DFT results

When FeNiP$_{2}$Br$_{2}$ in Pm, monoclinic is calculated with PET-OMat-S (machine-learned potential), the Hill-averaged shear modulus G$_{H}$ is 24.18 GPa, the VRH-averaged elastic modulus E is 62.09 GPa, the ν$_{H}$ is 0.284, the longitudinal sound velocity v$_{l}$ (polycrystalline) is 3.944 km s⁻¹, the v$_{t}$ (polycrystal) is 2.167 km s⁻¹ and the Debye temperature derived from elastic moduli is 274.0 K.
We ran MACE-MPA-0 (machine-learned potential) on Zn$_{2}$AgBiO$_{4}$ in Pmc2$_{1}$, orthorhombic and found that its Hill-averaged shear modulus G$_{H}$ is 15.13 GPa, its VRH-averaged elastic modulus E is 42.34 GPa, its ν$_{H}$ is 0.399, its longitudinal sound velocity v$_{l}$ (polycrystalline) is 3.472 km s⁻¹, its v$_{t}$ (polycrystal) is 1.421 km s⁻¹ and its Debye temperature derived from elastic moduli is 197.8 K.
When NbMnN in I$\bar{4}$m2, tetragonal is calculated with MACE-MPA-0 (machine-learned potential), the Hill-averaged shear modulus G$_{H}$ is 78.22 GPa, the VRH-averaged elastic modulus E is 192.6 GPa, the second-order elastic constant C$_{11}$ is 318.6 GPa, the second-order elastic constant C$_{12}$ is 110.3 GPa, the second-order elastic constant C$_{13}$ is 61.63 GPa and the second-order elastic constant C$_{33}$ is 118.7 GPa.
We ran PET-OMat-S+D3(BJ) (machine-learned potential) on zinc blende cadmium(II) selenide and found that its Hill-averaged shear modulus G$_{H}$ is 14.43 GPa, its VRH-averaged elastic modulus E is 39.48 GPa, its second-order elastic constant C$_{11}$ is 60.53 GPa, its second-order elastic constant C$_{12}$ is 44.40 GPa, its second-order elastic constant C$_{44}$ is 21.29 GPa and its ν$_{H}$ is 0.368. When CdSe (F-43m) is measured, the Young's modulus is 53 GPa (film, on GaSb (211)B substrate, nanoindentation). When CdSe (P63mc) is measured, the shear modulus is 15 GPa (polycrystal, 298 K) and the Poisson's ratio is 0.37.
We ran PBE on La$_{2}$FeBiO$_{6}$ in R$\bar{3}$, rhombohedral (remark: not the ground state) and found that its Hill-averaged shear modulus G$_{H}$ is 39.08 GPa, its VRH-averaged elastic modulus E is 104.1 GPa, its second-order elastic constant C$_{11}$ is 213.3 GPa, its second-order elastic constant C$_{12}$ is 100.0 GPa, its second-order elastic constant C$_{13}$ is 47.89 GPa and its second-order elastic constant C$_{33}$ is 143.7 GPa.
When ScTaGa$_{2}$ in Pmmm, orthorhombic is calculated with MACE-MPA-0 (machine-learned potential), the Hill-averaged shear modulus G$_{H}$ is 60.04 GPa, the VRH-averaged elastic modulus E is 154.7 GPa, the ν$_{H}$ is 0.289, the longitudinal sound velocity v$_{l}$ (polycrystalline) is 4.793 km s⁻¹, the v$_{t}$ (polycrystal) is 2.613 km s⁻¹ and the Debye temperature derived from elastic moduli is 335.8 K.
When Nb2S5 in C2 is calculated with MACE-MPA-0 (machine-learned potential) (remark: doubtful: the cell is unstable against strain in DFT), the Hill-averaged shear modulus G$_{H}$ is 9.46 GPa, the VRH-averaged elastic modulus E is 23.79 GPa, the ν$_{H}$ is 0.258, the longitudinal sound velocity v$_{l}$ (polycrystalline) is 3.086 km s⁻¹, the v$_{t}$ (polycrystal) is 1.764 km s⁻¹ and the Debye temperature derived from elastic moduli is 194.5 K.
When Hf$_{2}$Ta$_{3}$MoC$_{6}$ in Cm, monoclinic is calculated with MACE-MPA-0 (machine-learned potential), the Hill-averaged shear modulus G$_{H}$ is 221.8 GPa and the VRH-averaged elastic modulus E is 545.8 GPa.
When Co$_{2}$AgSn in Fm$\bar{3}$m, cubic is calculated with PET-OMat-S (machine-learned potential) (remark: not the ground state), the Hill-averaged shear modulus G$_{H}$ is 46.64 GPa, the VRH-averaged elastic modulus E is 125.9 GPa, the second-order elastic constant C$_{11}$ is 161.8 GPa, the second-order elastic constant C$_{12}$ is 128.8 GPa, the second-order elastic constant C$_{44}$ is 90.44 GPa and the ν$_{H}$ is 0.350.
When Ru$_{7}$Co in P4/mmm, tetragonal is calculated with MACE-MPA-0 (machine-learned potential), the Hill-averaged shear modulus G$_{H}$ is 189.0 GPa, the VRH-averaged elastic modulus E is 468.9 GPa, the ν$_{H}$ is 0.241, the longitudinal sound velocity v$_{l}$ (polycrystalline) is 6.888 km s⁻¹, the v$_{t}$ (polycrystal) is 4.025 km s⁻¹ and the Debye temperature derived from elastic moduli is 556.2 K.
When Al$_{5}$NP$_{3}$As in Imm2, orthorhombic is calculated with PET-OMat-S (machine-learned potential), the Hill-averaged shear modulus G$_{H}$ is 49.01 GPa, the VRH-averaged elastic modulus E is 124.4 GPa, the ν$_{H}$ is 0.269, the Vickers hardness predicted by an empirical model is 7.400 GPa, the longitudinal sound velocity v$_{l}$ (polycrystalline) is 7.434 km s⁻¹ and the v$_{t}$ (polycrystal) is 4.177 km s⁻¹.
We ran MACE-MPA-0 (machine-learned potential) on aluminium antimonide (AlSb) in Pa$\bar{3}$, cubic and found that its Hill-averaged shear modulus G$_{H}$ is 22.75 GPa, its VRH-averaged elastic modulus E is 59.16 GPa, its second-order elastic constant C$_{11}$ is 79.76 GPa, its second-order elastic constant C$_{12}$ is 34.13 GPa and its second-order elastic constant C$_{44}$ is 22.71 GPa. Experiment gives AlSb (F-43m) a shear modulus of 31.9 GPa and a Young's modulus of 83 GPa (polycrystal, 298 K).